When MgCd2GeTe2Se2 (P3m1) is calculated with r²SCAN+rVV10, the formation energy is -0.66 eV per atom.
When Ta3Sr4O10 (I4/mmm) is calculated with G₀W₀@r²SCAN, the narrowing of the bands at the Fermi level by G0W0 from r2SCAN is 2 %, the occupied bandwidth by G0W0 from r2SCAN is 1.40 eV and the quasiparticle weight Z at the Fermi level by G0W0 from r2SCAN is 0.63.
We ran PBE0 on Hf3Ca2O8 (C2/m) and found that its theoretical least direct gap is 6.74 eV, its theoretical band gap with spin-orbit coupling is 6.60 eV, its density is 6.71 g/cm³ and its energy above competing phases is 46 meV/atom.
When strontium molybdate (P21/c) (temperature: 300) is calculated with r²SCAN+U, the lattice thermal conductivity in its best direction at 300 K by the Boltzmann equation in r2SCAN+U is 1.29 W/(m K), the mean lattice thermal conductivity with one isotope of each element at 300 K by the Boltzmann equation in r2SCAN+U is 1.12 W/(m K), the share of the heat-carrying phonons' scattering that is by four-phonon collisions at 300 K by the Boltzmann equation in r2SCAN+U is 14.2 %, the free path beyond which half of the heat is carried at 300 K by the Boltzmann equation in r2SCAN+U is 7.0 nm, the lattice thermal conductivity along a at 300 K by the Boltzmann equation in r2SCAN+U is 0.91 W/(m K) and the lattice thermal conductivity along b at 300 K by the Boltzmann equation in r2SCAN+U is 1.17 W/(m K). In experiments on SrMoO4 (I41/a), the thermal conductivity is 4.2 W/(m K) (in the basal plane, 300 K).
When Ta2HfO7 (Pnna) is calculated with DFT-r2SCAN, the volume is 12.2 Å³ per atom.
We ran DFT-r2SCAN on In5Se2S4 (R-3m) and found that its density is 5.37 g/cm³, its energy above competing phases is 93 meV/atom, its cohesive energy is 3.26 eV/atom and its states at Fermi level is 0.17 per eV per atom.
When lanthanum arsenate (I41/a) (temperature: 300) is calculated with Boltzmann equation in PET-MAD, on a structure that the potential relaxed and DFT didn't, the share of the lattice thermal conductivity that is tunnelling between modes at 300 K by the Boltzmann equation in a learned potential is 3.62 %, the share of the heat-carrying phonons' scattering that is by four-phonon collisions at 300 K by the Boltzmann equation in a learned potential is 4.7 %, the free path beyond which half of the heat is carried at 300 K by the Boltzmann equation in a learned potential is 29.9 nm, the lattice thermal conductivity along a at 300 K by the Boltzmann equation in a learned potential is 7.88 W/(m K), the lattice thermal conductivity along b at 300 K by the Boltzmann equation in a learned potential is 7.88 W/(m K) and the lattice thermal conductivity along c at 300 K by the Boltzmann equation in a learned potential is 4.93 W/(m K).
We ran DFT-r2SCAN on LiMgTa2S4Cl (P-6c2) (temperature: 300) and found that its share of the heat-carrying phonons' scattering that is by four-phonon collisions at 300 K by the Boltzmann equation in r2SCAN is 5.5 % and its free path beyond which half of the heat is carried at 300 K by the Boltzmann equation in r2SCAN is 43.0 nm.